Computed values

ZnSiN2 (R3m), +1.6% biaxial strain in the (0001) plane
functional: PBE+D3(BJ)
cell parameter a: 3.108 Å
unit cell dimension c: 15.44 Å
D_calc: 4.684 g/cc
mean distance to the closest neighbouring atom: 1.790 Å
shortest N nearest-neighbour distance: 1.656 Å
largest N–ligand distance in the first coordination shell: 2.106 Å

monoclinic Zn4S3Se (Pm), uniaxial strain ∥ [001]: +1.5%
functional: mBJ
hole eff. mass (directional harmonic avg.): 0.586 mₑ

hexagonal Li3P (P6/mmm)
functional: PBEsol
atomic volume: 19.4 A^3/atom
measured: Li3P (P63/mmc): volume 14.63 Å³/atom (167 K, diffraction)

Ag2Cu2PI (P4mm)
functional: LDA
mean density of states in a window of roughly ±0.2 eV centred on E_F: 0.128 states/eV per atom